DFT results

HfTaC₂ (R-3m, no. 166) by PBEsol -> density of states N(E) averaged over approximately EF ± 0.4 eV 0.245 states/eV per atom
Fe₂Co (Fmmm, no. 69), (100) surface, 5.6 Å film by PBEsol -> E_surf 2.9 J/m²
ordered Zr₀.₅Ti₀.₅O₂ (Pmma, no. 51) by HSE06 -> calculated minimum direct band gap 3.717 eV [experiment: Zr0.5Ti0.5O2 (alloy, Pbcn): band gap = 3.65 eV (diffuse reflectance at room temperature)]
AuAg₃ (C2/m, no. 12), (001) surface, 4.9 Å film by PBE (remark: doubtful: it includes the strain energy of another functional's geometry) -> E_surf 0.8 J/m²
Ta₅Ge₃ (Fmmm, no. 69), neutral vacant Ta site (11-fold site), 32-atom cell by PBE -> average outward displacement of the defect's nearest neighbors -0.052 Å, largest atomic shift in the host crystal 0.334 Å
Pt₂Rh (P-3m1, no. 164) by PBE -> cell volume per atom 15 Å³ per atom
chalcopyrite zinc tin phosphide, (110) surface, 6.0 Å film by PBEsol -> ionization potential 5.2 eV [experiment: ZnSnP2 (I-42d): ionisation energy = 5.2 eV]
WSSe (P-3m1, no. 164), nanosheet, 4 layers by PBE+D3(BJ) -> ionization potential 4.4 eV
Bi₂Sb₂Se₃Te₃ (C2/m, no. 12) by PBEsol (remark: doubtful: it includes the strain energy of another functional's geometry) -> mixing enthalpy with respect to C2/m Sb₄Se₃Te₃ and C2/m Bi₄Se₃Te₃ -1.428 meV per atom
Co₄Pd (Immm, no. 71) by PW91 -> net magnetization 1.5 μ_B/atom
PdPtGe₂ (Pmn2₁, no. 31) by PBE (remark: doubtful: it includes the strain energy of another functional's geometry) -> E_f -0.5 eV/atom
CdCl2-type cobalt chloride, nanosheet, 4 layers by rev-vdW-DF2 -> average nearest-neighbor distance ⟨dNN⟩ 2.415 Å, thickness between the outermost atoms 19.97 Å, average interlayer spacing 5.759 Å
ZnSe (zinc selenide), (110) surface, 11.9 Å film by HSE06@PBE -> calculated minimum direct band gap 2.678 eV [experiment: bulk ZnSe (F-43m): band gap = 2.6 eV (300 K)]
MgZn₂S₃ (Cm, no. 8), neutral vacant S site (site 1 of 6), 36-atom cell, from the pure elements by r2SCAN+D3(BJ)-ATM (remark: doubtful: it includes the strain energy of another functional's geometry) -> defect formation enthalpy ΔHf 4.7 eV
Mo2SeSTe2, sheet by LDA -> reciprocal of the direction-averaged inverse hole effective mass 1.851 m0
CdZn₄S₄Se (Cm, no. 8) by PBE -> lattice parameter along the a axis 6.817 Å, b 3.936 Å, c-axis lattice parameter 16.49 Å